First-principles data

LDA run on Mg3Ir(CN)3 [P63/m] finished: mass density = 4.57 g/cc
PBEsol, fully quasi-harmonic run on MgB₂O₄ (magnesium metaborate) [Ama2] finished: average linear CTE at 300 K from full quasi-harmonic PBEsol calculations = 5.6 10⁻⁶/K
r2SCAN+rVV10 run on NaLiGeS₃ [P2₁] finished: mean atomic volume = 22 Å³ per atom
r2SCAN run on BaCaCu8 [P6/mmm] finished: total magnetic moment per atom = 0.0 μB per atom
r2SCAN run on LiBF₄ (lithium tetrafluoroborate) [Cc] finished: mean atomic volume = 15 Å³ per atom; vs measured: LiBF4 (P3121): volume = 12.67 Å³/atom (200 K, diffraction)
r2SCAN run on Sr₂AsF [P3m1] finished: mean atomic volume = 30 Å³ per atom
r2SCAN+U run on RbNa2NiF6 [P-1] (remark: the magnetic order is undecided) finished: largest atom-resolved magnetic moment = 0.91 μ_B, magnetisation μ0M = 0.09 T, energy change from FM to the most stable non-FM ordering = 0.0 meV per magnetic atom
PBEsol run on HfMnFe [Imma] finished: ΔEf = -0.3 eV atom⁻¹
PBE0 run on BeCO3 [Ama2] finished: mean atomic volume = 10 Å³ per atom
HSE06 run on KSbF6 [P-31c] finished: total magnetic moment per atom = 0.0 μB per atom
r2SCAN run on LuInO₃ [Pnma] finished: total magnetic moment per atom = 0.0 μB per atom
r2SCAN run on Li₂YTl [Fm3̄m] finished: ΔEf = -0.3 eV atom⁻¹
PBE run on Ta₄NbB₅ [Cmcm] finished: total magnetic moment per atom = 0.0 μB per atom
r2SCAN run on CaC2-type barium peroxide finished: bulk modulus B0 = 77 GPa; vs measured: bulk modulus = 105 GPa
PBE0 run on NaAuSb [Pnma] finished: calculated band gap = 0.0 eV
r2SCAN run on Li₂TiTeO₆ [Pnn2] finished: mass density = 4.54 g/cc, energy above the convex hull of competing phases = -15 meV atom⁻¹, cohesive energy = 4.90 eV atom⁻¹
r2SCAN run on KCu₂NbSe₄ [Ama2] finished: ΔEf = -0.9 eV atom⁻¹
r2SCAN run on LiMnF₄ [P2₁/c] finished: mass density = 3.51 g/cc, energy above the convex hull of competing phases = -15 meV atom⁻¹, cohesive energy = 4.37 eV atom⁻¹
r2SCAN run on Li₂MnReO₆ [R3] finished: calculated minimum direct energy gap = 0.21 eV
r2SCAN+rVV10 run on Ba₂ClF₃ [P4mm] finished: mean atomic volume = 21 Å³ per atom
r2SCAN+rVV10 run on delafossite silver indium oxide finished: bulk modulus B0 = 132 GPa
PBE run on Cs₂MnCl₆ [Fm3̄m] finished: mean atomic volume = 32 Å³ per atom
r2SCAN+rVV10 run on CuGaSiSe₄ [I4̄] finished: bulk modulus B0 = 51 GPa
PBE run on YB6 [Pm-3m] finished: bulk modulus B0 = 173 GPa; vs measured: bulk modulus = 165.9 GPa (cubic CaB6-type, 300 K, synchrotron X-ray diffraction in diamond anvil cell)